First-principles data

PBEsol run on AlFe2 (I4/mmm, no. 139) (remark: doubtful: it relaxed to a cell whose proportions differ from the given one's by over 8%) finished: bulk modulus = 140 GPa
HSEsol run on AgAuMg2, thin film exposing the (110) face, thickness ≈ 9 Å, Cu substituted for the outermost Ag (remark: doubtful) finished: density of states within about 0.2 eV of the Fermi level = 0.306 states/eV per atom
LDA run on NiSe (nickel selenide) (P6_3/m, no. 176), (0001) surface plane, d_slab = 7.5 Å finished: work function = 4.93 eV
EV93 run on ZrMo2O8 (zirconium molybdate) (C2/c, no. 15), Sc on the Zr site, site fraction 1/4 finished: net spin moment of the cell = 0.996 μB, largest spin moment on one atom = 0.110 μB
optB88-vdW run on In2ScS4 (Imma, no. 74), neutral Cu in an interstitial position, cell size N_atoms = 28 finished: density of states within about 0.4 eV of the Fermi level = 0.285 states/eV per atom
PBEsol run on Bi4UY3 (Pm-3m, no. 221) finished: density of states within about 0.4 eV of the Fermi level = 1.047 states/eV per atom, spin polarisation near the Fermi level = 79.38 %, shear modulus (Hill average) = 29.42 GPa, Young's modulus (Hill average) = 76.01 GPa, highest zone-centre vibration of the computed cell = 152.6 cm⁻¹, largest spin moment on one atom = 2.372 μB
PET-OMat-S (machine-learned potential) run on InZr3B (Pm-3m, no. 221) finished: formation energy = -0.43 eV per atom
r2SCAN run on AlPt3Mg2(010) surface (Cmmm, no. 65), d_slab = 12.3 Å finished: density of states within about 0.2 eV of the Fermi level = 0.349 states/eV per atom
PET-OMat-S (machine-learned potential) run on Mg2YPd (Cmcm) finished: formation energy = -0.52 eV per atom
MACE-MPA-0 (machine-learned potential) run on LiBS2 (lithium metathioborate) (I-42d, no. 122) finished: shear modulus (Hill average) = 39.09 GPa, Young's modulus (Hill average) = 100.8 GPa, elastic constant C11 = 140.9 GPa, elastic constant C12 = 44.38 GPa, elastic constant C13 = 63.55 GPa, elastic constant C33 = 97.52 GPa
HSE06 run on AlMoW2 (Ama2, no. 40), Nb on the Mo site, site fraction 1/8 finished: substitution energy = -0.22 eV
r2SCAN+rVV10 run on CoPS3 (C2/m) finished: mean spacing of the layers = 6.119 Å
LDA run on Ba3Mg2 (P4/mmm), (101) surface, 4.2 Å film finished: density of states within about 0.2 eV of the Fermi level = 1.189 states/eV per atom
r2SCAN run on NiRhNb(010) surface (Amm2, no. 38), d_slab = 3.6 Å finished: computed band gap = 0.00 eV
r2SCAN run on stannite SnCdCu2Te4 finished: lattice constant a = 6.253 Å, lattice constant c = 12.38 Å [observed: a = 6.198, c = 12.256 Å (powder)]
rMS-RPBEl run on MnTiHfBa3O9 (P3m1, no. 156) finished: net magnetic moment = 0.20 μB per atom